Calculated properties

Task: estimate the EAM (force field) result for Ti₂PtPd (Cmmm).
Answer: minimum optical phonon frequency ω_min at the Γ point (imaginary modes negative) 59.00 cm-1

Task: estimate the SevenNet-0 (machine-learned potential) result for VIrRh (P6₃/mmc).
Answer: VRH shear modulus G 42.22 GPa, VRH Young's modulus 120.1 GPa, c11 318.5 GPa, c12 258.9 GPa, c13 177.8 GPa and c33 469.1 GPa

Q: What does MACE-MPA-0 (machine-learned potential) give for V5Ge (Cmmm) (at 5 GPa)?
A: The volume per atom is 13 Å³/atom.

Q: What does HSE06 hybrid DFT give for In₂GaP₃ (I4̄m2)?
A: The calculated VBM–CBM gap is 1.7 eV.

Task: estimate the DFT (PBEsol) result for MgPt₆Ga (P4/mmm).
Answer: ΔH_f -0.5 eV per atom

Q: What does HSE06 hybrid DFT give for Ca₃PbS₄ (P4/mmm) (under 4 GPa)?
A: The calculated smallest direct gap is 1.600 eV.

Task: estimate the HSE06 hybrid DFT result for OsIr7 (Fm-3m).
Answer: electronic density of states near the Fermi level (within about 0.2 eV) 0.715 states/eV per atom

Task: estimate the HSEsol result for Ga₂AlNAs₂ (Cm).
Answer: calculated VBM–CBM gap 0.0 eV

Q: What does DFT (PBEsol) give for Ti₂Nb₄N₃ (Cm)?
A: The ΔH_f is -1.2 eV per atom.

Task: estimate the DFT-LDA result for Ti₆IrSb (Pm3̄).
Answer: volume per atom 16 Å³/atom

Q: What does DFT-LDA give for wurtzite GaAs (remark: without LO-TO splitting)?
A: The highest phonon wavenumber at q = 0 (without LO–TO splitting) is 270 cm-1.
As measured, GaAs (P63mc) has a highest zone-centre phonon of 267 cm⁻¹ (nanostructure, Raman scattering at room temperature).

Task: estimate the BEEF-vdW result for Zr4PdHg (P4/mmm).
Answer: ΔH_f -0.3 eV per atom